Compound  Symmetry  System  measured  Functional  Theoretical band-gap energy [eV]
Al3 Co2  P3̄m1  +2% biaxial strain parallel to (112̄0)  -  r²SCAN  0.00
Ge2SeTe  Cm  +3% biaxial strain in the (001) plane, other dimensions held  -  mBJ  0.71
wurtzite gallium(III) phosphide  -  sheared by +3% between the [11̄00] and [0001] axes  GaP (P63mc): band gap = 2.19 eV (nanostructure, film, 10 K, photoluminescence excitation)  HSE06  2.12
niobium indium carbide MAX phase  P6₃/mmc  -  band gap = 0 eV (a metal, no gap)  r²SCAN  0.00
Ag1 Al2 Ni1  Fm3̄m  -  -  AM05  0.00
MgMoN2  R-3m  on the lattice of MgTiN2  -  HSE06  0.00
Cd2 Mg1 Y2 Zn2  P1̄  ordered P1̄ structure with 43% unlike-atom pairs  -  HSE03  0.00
Hg1 Pb1 S1 Se1  P2/m  4.5 GPa  -  HSE06  0.00
hafnium orthosilicate (HfSiO₄)  F4̄3m  -  HfSiO4 (amorphous): band gap = 6.0 eV  AM05  5.40
Lu1 O1 Si1  R3̄m  -  -  PBEsol  0.62
Cr4 P7 Sb1  P1  20 GPa  -  HSE06  0.00
Au1 Br6 Cs2 H1  I4/mmm  keeping the Cs₂HAuI₆ lattice  -  HSE06  2.26
Al1 Au6 La2  P3̄m1  -  -  optB88-vdW  0.00
Cd5 S4 Te1  I4̄  -  CdS0.8Te0.2 (alloy): optical gap = 2.0 eV (film, direct allowed transition, Tauc plot)  HSE06  1.87
C1 Cl3 F3 Si1  C2/m  3 GPa  -  HSE12  8.19
Cd3Sn2S3Te2  R3m  -  -  PBEsol  0.00